Simulation summary

compound, symmetry, system, method, remark, ionization potential [eV], experimental value
WMoSe4, Pmmn, "sheet, 1 layer", PBE+D3(BJ), -, 5.17, -
(11-20)-oriented rhombohedral SnGeSeTe surface, R3m, 4.2 Å film, PBEsol, -, 4.71, -
Al2TeSe, -, sheet, PBEsol, doubtful, 5.37, -
(100)-oriented tetragonal GeSc2Te4 surface, I-4m2, 5.8 Å film, HSE06, -, 5.19, -
(010)-oriented orthorhombic MgSiN2 surface, -, 9.7 Å film, LDA, -, 5.61, -
MgPbO2, P4mm, "sheet, 2 layers", r2SCAN+rVV10, doubtful, 4.72, -
orthorhombic MgGeN2, Pna21, "(100) surface, 8.2 Å film", PBEsol, -, 4.91, -
rhombohedral GaS, R-3m, "sheet, 2 layers", PBE+D4, -, 5.93, GaS (P63/mmc): ionisation energy = 6.5 eV (ultraviolet photoemission in ultrahigh vacuum)
(100)-oriented orthorhombic HfZrO4 surface, Pmmn, 5.4 Å film, HSE06@PBE, -, 5.87, -
tetragonal SnGeS4, I41/a, "sheet, 3 layers", r2SCAN+D3(BJ), -, 6.10, -
monoclinic In2GaSe3, Cm, "sheet, 1 layer", LDA, doubtful, 5.94, -
(010)-oriented monoclinic Ga3AlAs3Sb surface, Cm, 4.1 Å film, vdW-DF, -, 5.10, -
(0001)-oriented beta-Si3N4 surface, P63/m, 7.3 Å film, WC, -, 5.71, -
(001)-oriented rock salt NaCl surface, -, 5.6 Å film, PBEsol, -, 6.81, NaCl (Fm-3m): ionisation energy = 8.54 eV (photoelectric threshold)
(10-10)-oriented hexagonal CdZnS2 surface, P63mc, 3.5 Å film, PBE, -, 5.79, -
FeAsS, P21/c, "(010) surface, 5.6 Å film", PBEsol, doubtful, 5.01, -